Computed values

## LaPrCF (R3m, rhombohedral)
DFT-PBEsol results
magnetic moment: 0.50 μB per atom

## TiVO4, sheet, biaxial strain ε∥ = +1.6%
LDA+U results
magnetic moment: 0.17 μB per atom

## NaCrAsO4 (P-1, triclinic)
PBE+U results
magnetic moment: 0.57 μB per atom

## RbKCo2F6 (P4/mmm, tetragonal)
DFT (r2SCAN) results
magnetic moment: 0.00 μB per atom

## V2ZrTiS8, sheet
DFT-PBE results
magnetic moment: 0.17 μB per atom

## VSnTe4 (P-3m1, trigonal)
r²SCAN+rVV10 results
magnetic moment: 0.27 μB per atom

## PbFe2ZrO6 (R3)
HSE03 results
magnetic moment: 0.00 μB per atom

## MnCo3 (P4/mmm, tetragonal)
DFT-PBEsol results
magnetic moment: 2.03 μB per atom
experimental value: Co0.75Mn0.25 (alloy, Fm-3m): saturation moment per atom 0.5 μB (magnetisation)

## KTiS2 (R-3m, rhombohedral), (11-20) biaxial strain, ε∥ = +3%, ε⊥ = 0
DFT-PBEsol results
magnetic moment: 0.25 μB per atom

## Co2RuSi (Fm-3m)
DFT (r2SCAN) results
magnetic moment: 1.22 μB per atom

## VCl (Fm-3m)
AM05 results
remark: not the ground state
magnetic moment: 1.74 μB per atom

## HfWTi2O8 (Cmmm), -2% uniaxial strain along [100]
DFT (r2SCAN) results
magnetic moment: 0.17 μB per atom

## FeTaO4 (P2_1/c, monoclinic)
LAK results
remark: not the ground state
magnetic moment: 0.83 μB per atom

## CrFeCuGa (P4mm)
DFT-PBE results
magnetic moment: 0.00 μB per atom

## rock salt EuTe
DFT-PBE results
magnetic moment: 3.49 μB per atom

## D019 Fe3Sn
DFT (r2SCAN) results
magnetic moment: 1.97 μB per atom
experimental value: net moment 1.7 μB/atom (at 2 K, by SQUID magnetometry, on a single crystal)

## MnSnSe3 (R3, rhombohedral), AFM, alternating (0001) planes
DFT-PBE results
magnetic moment: 0.22 μB per atom

## CrTaO4 (I4_1md, tetragonal), +2% isotropic strain within the (001) plane
DFT-PBE results
magnetic moment: 0.50 μB per atom

## MnPdNi2 (Pmmm, orthorhombic), in the unit cell of MnFeNi2
DFT (r2SCAN) results
magnetic moment: 0.00 μB per atom

## Sr2TiMnO6 (P4/mmm, tetragonal)
SCAN results
remark: not the ground state
magnetic moment: 0.30 μB per atom

## V2O5 (I4/mmm), on the lattice of Ta2O5
PW91 results
magnetic moment: 0.00 μB per atom

## bcc Fe (Im-3m, cubic)
DFT-PBE results
magnetic moment: 2.29 μB per atom
experimental value: saturation moment per atom 2.21 μB (0 K)

## CoZnO2 (Cm), -3% biaxial strain in the (001) plane
DFT-PBE results
magnetic moment: 0.75 μB per atom

## Nb2MoVO8 (Pm, monoclinic), uniaxial [100] strain of +2%
DFT-PBEsol results
magnetic moment: 0.14 μB per atom